DFT results

- monoclinic K2SiSe4 (C2/m, No. 12): DFT-HSE06 theoretical minimum direct band gap 2.61 eV, theoretical SOC-corrected band gap 2.45 eV
- tetragonal InCd2CuS4 (I-4, No. 82): DFT-HSE06 theoretical minimum direct band gap 1.46 eV, theoretical SOC-corrected band gap 1.44 eV
- tetragonal In2CuAgSe4 (I-4, No. 82): DFT-HSE06 theoretical minimum direct band gap 0.82 eV, theoretical SOC-corrected band gap 0.74 eV; vs measured: In2CuAgSe4 (alloy, I-42d): band gap = 1.14 eV (film, optical absorption), band gap = 1.09 eV (film, 300 K, optical transmission)
- cassiterite (tin dioxide): DFT-r2SCAN theoretical minimum direct band gap 1.73 eV; vs measured: band gap = 3.8 eV (rutile, powder, UV-vis-NIR diffuse reflectance)
- orthorhombic CuGeAsS (Pmn21, No. 31): DFT-HSE06 theoretical minimum direct band gap 1.04 eV, theoretical SOC-corrected band gap 0.85 eV
- trigonal BaGeTeO6 (P312, No. 149): DFT-HSE06 theoretical minimum direct band gap 5.29 eV, mass density 5.47 g/cm3
- rhombohedral HgC2S2O6F6 (R-3, No. 148): HSE06+D3 theoretical minimum direct band gap 5.30 eV, theoretical SOC-corrected band gap 5.24 eV, mass density 3.37 g/cm3, E_compound − E_competing phases 148 meV per atom
- cubic ordered Ba0.25Sr0.75O (Pm-3m, No. 221): PBE0 theoretical minimum direct band gap 4.65 eV, mass density 5.29 g/cm3, E_compound − E_competing phases 40 meV per atom
- tetragonal BeMg3S4 (I-42m, No. 121): DFT-HSE06 theoretical minimum direct band gap 4.52 eV
- Sr5Ta4O15 (P-3c1): DFT-HSE06 theoretical minimum direct band gap 4.67 eV, theoretical SOC-corrected band gap 4.57 eV; vs measured: Sr5Ta4O15 (P-3m1): band gap = 4.51 eV (powder, optical absorption)
- tetragonal MnCd4TeSe4 (I-4, No. 82): DFT-HSE06 theoretical minimum direct band gap 1.48 eV, theoretical SOC-corrected band gap 1.35 eV
- In2TeSe2 (I41md): DFT-HSE06 theoretical minimum direct band gap 2.20 eV
- monoclinic Al7Ga2Ag2YS16 (C2, No. 5): DFT-HSE06 theoretical minimum direct band gap 2.93 eV, theoretical SOC-corrected band gap 2.92 eV, mass density 3.01 g/cm3, E_compound − E_competing phases 76 meV per atom
- LiNbO3-type zinc metastannate (R3c, No. 161): r2SCANh theoretical minimum direct band gap 3.00 eV, mass density 6.93 g/cm3, E_compound − E_competing phases 32 meV per atom; vs measured: band gap = 3.4 eV
- Tl2Te3O7 (P-1): DFT-HSE06 theoretical minimum direct band gap 3.77 eV, theoretical SOC-corrected band gap 3.57 eV
- CdSe2O5 (C2/c): DFT-HSE06 theoretical minimum direct band gap 4.70 eV, theoretical SOC-corrected band gap 4.61 eV
- triclinic Hf2ON2 (P1, No. 1): DFT-HSE06 theoretical minimum direct band gap 3.27 eV, theoretical SOC-corrected band gap 3.07 eV
- tetragonal barium trisulfide (P-421m, No. 113): DFT-HSE06 theoretical minimum direct band gap 2.47 eV; vs measured: BaS3 (P-421m): optical gap = 2.6 eV (give or take 0.1, at room temperature, from a Tauc plot of transmittance, on a polycrystalline film)
- rhombohedral ordered Hg0.5Cd0.5Te (R3m, No. 160): DFT-r2SCAN theoretical minimum direct band gap 0.15 eV
- orthorhombic Ag3Er2CsTe5 (Cmcm, No. 63): DFT-HSE06 (remark: 4f levels left out) theoretical minimum direct band gap 1.78 eV, theoretical SOC-corrected band gap 1.48 eV
- AgZn2InTe4 (I-4): DFT-HSE06 theoretical minimum direct band gap 1.29 eV
- Cu4SnP10 (R3m): DFT-HSE06 theoretical minimum direct band gap 1.49 eV, theoretical SOC-corrected band gap 1.04 eV
- wolframite-type nickel tungstate: r2SCANh theoretical minimum direct band gap 3.68 eV, theoretical SOC-corrected band gap 3.55 eV, mass density 8.02 g/cm3, E_compound − E_competing phases -66 meV per atom; vs measured: optical gap = 3.0 eV (from a Tauc plot that assumes an indirect gap, at room temperature, by optical absorption, on a platelet of compacted powder); NiWO4 (P2/c): smallest direct gap = 3.0 eV (nanostructure, UV-Vis-NIR absorbance)
- Gd(OH)2Cl (P21/m): DFT-HSE06 theoretical minimum direct band gap 6.16 eV, theoretical SOC-corrected band gap 6.03 eV
- InSbS (C2/m): rev-vdW-DF2 theoretical minimum direct band gap 1.01 eV
- Sr2Ag2NiO2Se2 (I4/mmm): DFT-HSE06 theoretical minimum direct band gap 1.76 eV, theoretical SOC-corrected band gap 1.76 eV
- CsCuPdS5 (P21/m): DFT-HSE06 theoretical minimum direct band gap 2.04 eV
- tetragonal ZrOTe (P4/nmm, No. 129): DFT-HSE06 theoretical minimum direct band gap 1.57 eV, theoretical SOC-corrected band gap 1.08 eV
- tetragonal AlIn2Sb3 (I-4m2, No. 119): DFT-HSE06 theoretical minimum direct band gap 0.85 eV, theoretical SOC-corrected band gap 0.60 eV
- rhombohedral Al2Zn3Te6 (R3, No. 146): DFT-HSE06 theoretical minimum direct band gap 2.46 eV, theoretical SOC-corrected band gap 2.22 eV
- tetragonal BeMgTe2 (I-42d, No. 122): HSE06+D3 theoretical minimum direct band gap 2.69 eV, theoretical SOC-corrected band gap 2.41 eV, mass density 4.59 g/cm3, E_compound − E_competing phases 70 meV per atom
- Zr7O11N2 (P1): DFT-HSE06 theoretical minimum direct band gap 4.59 eV, theoretical SOC-corrected band gap 4.55 eV